First-principles data

Cs2ZrO3 in Cmcm
functional: GW (G0W0@r2SCAN)
computed VBM–CBM gap: 6.2 eV

Sr$_2$K$_4$As$_2$O in I4/mmm
functional: HSE06
computed VBM–CBM gap: 1.8 eV

PdSeO3 in P21/m
functional: HSE06
computed VBM–CBM gap: 2.8 eV
experiment: PdSeO3 (P21/m): optical gap 2.71 eV (nanostructure, 2 layers, UV-vis absorption)

ordered ZrGa$_{0.5}$Al$_{2.5}$ in Immm
functional: r2SCAN
computed VBM–CBM gap: 0.0 eV

Bi$_2$O$_2$Te in I4/mmm
functional: HSE06
computed VBM–CBM gap: 0.3 eV

ordered Ga$_{0.5}$Al$_{0.5}$F$_2$ in C2/c
functional: HSE06
computed VBM–CBM gap: 4.4 eV

CuI in P4/nmm
functional: HSE06+D3
computed VBM–CBM gap: 2.9 eV
experiment: CuI (zincblende, F-43m): band gap 3.1 eV

PbBeF4 in I41/a
functional: DD-r2SCANH with spin-orbit coupling
computed VBM–CBM gap: 8.3 eV